Computed values

Within MACE-MPA-0 (machine-learned potential), the point defect Bi_Sn in tetragonal ordered Si0.5Ge0.25Sn0.25 in P-4m2 (+2% biaxial strain in the (001) plane, 1/8 doping) is found to have a ΔE_sub of 0.70 eV. Within DFT-LDA, tetragonal niobium monohydride in I4/mmm (remark: doubtful: it includes the strain energy of another functional's geometry) is found to have a formation energy per atom of -0.34 eV per atom. Within GGA-PBE, Nb substituting for Sn in CdSnO3 in R32 (1 in 8) is found to have a calculated largest gap near E_F of 0.798 eV and a calculated E_LUMO − E_HOMO of 0.000 eV. In experiments on undoped CdSnO3 (perovskite), the band gap is 3.0 eV. Within GGA-PBE, rhombohedral TaAl in R-3m is found to have a N(E) within ~0.2 eV of E_F of 0.634 states/eV per atom and a ⟨v_F⟩ of 4.724 10⁵ m/s. The point defect V_C^{×} in trigonal SnGe4C in P3m1 (24-atom host supercell) was studied in optB86b-vdW, where its N(E) within ~0.4 eV of E_F equals 0.316 states/eV per atom. The (11-20) surface of WC-type tungsten mononitride (slab thickness = 4.3 Å) was studied in GGA-PBE, where its N(E) within ~0.2 eV of E_F equals 0.630 states/eV per atom. Within GGA-PBE, Li3NbTeS3 in R3m is found to have a K_0 of 10 GPa. Within GGA-PBE, the (110) surface of tetragonal RbNaHI in P4mm (slab thickness = 6.1 Å) is found to have an IP of 4.58 eV. monoclinic thorium triselenide in P21/m was studied in r2SCAN+D3(BJ), where its mean nearest-neighbour distance of Se equals 2.572 Å. Within GGA-PBE, the point defect Se_N (site 2 of 2) in monoclinic Hf5C2N3 in C2/m (1 in every 9 substituted) is found to have a ΔE_sub of 3.73 eV. hexagonal TaMoCN in P-6m2 was studied in rSCAN, where its N(E) within ~0.4 eV of E_F equals 0.414 states/eV per atom. The point defect V_I^{×} in tetragonal RuPd4AlI2 in I4/mmm (32-atom cell, μ_i = μ_i(pure element)) was studied in PET-OMat-S (machine-learned potential) (remark: doubtful: it includes the strain energy of another functional's geometry), where its formation enthalpy equals 1.21 eV. The (100) surface of monoclinic WMo5 in C2/m (slab thickness = 15.4 Å) was studied in GGA-PBEsol, where its E_surf equals 3.27 J m⁻². The (010) surface of orthorhombic titanium orthosilicate in Cmmm (slab thickness = 12.5 Å) was studied in PBE+U, where its IP equals 7.51 eV. The point defect Ga_C (site 2 of 2) in monoclinic GeC3O8 in C2 (1 in every 6 substituted) was studied in r2SCANh, where its calculated largest gap near E_F equals 5.377 eV, its calculated E_LUMO − E_HOMO equals 0.000 eV, its net spin magnetization integrated over the cell equals 1 Bohr magnetons and its largest single-site spin moment (m_max) equals 0.206 Bohr magnetons. DyPtBi in F-43m was studied in SevenNet-l3i5 (machine-learned potential), where its formation energy per atom equals -1.04 eV per atom. monoclinic ordered PtS0.5Se1.5 in Pm was studied in PBE+D3(BJ), where its lattice parameter a equals 4.790 Å, its cell length b equals 3.723 Å and its lattice parameter c equals 6.447 Å. Within GGA-PBEsol, chalcopyrite copper indium disulfide in I-42d is found to have an average volume per atom of 20.8 Å³/atom. Experimentally, it has a volume of 21.22 Å³/atom (diffraction). HfSnS2Se2 in P3m1 was studied in HSE06@PBE, where its calculated largest gap near E_F equals 1.385 eV and its calculated E_LUMO − E_HOMO equals 1.385 eV. Within r2SCAN+rVV10, monoclinic InAlPBi in Cm is found to have a K_0 of 56 GPa. Within GGA-PBEsol, orthorhombic ZrGeSi4O12 in C222 (remark: doubtful) is found to have a direction-averaged hole mass m_h (harmonic mean) of 2.525 m₀. Within BKS (force field), the (001) surface of α-cristobalite silicon dioxide (slab thickness = 15.5 Å) is found to have an E_surf of 3.12 J m⁻². When SiO2 (phase not stated) is measured, the mean surface energy is 0.307 J/m² (silica). Within GGA-PBE, cubic Li2PtSb in F-43m is found to have a formation energy per atom of -0.68 eV per atom. monoclinic PtNiSiGe in P21 was studied in DFT-LDA, where its average volume per atom equals 13.8 Å³/atom.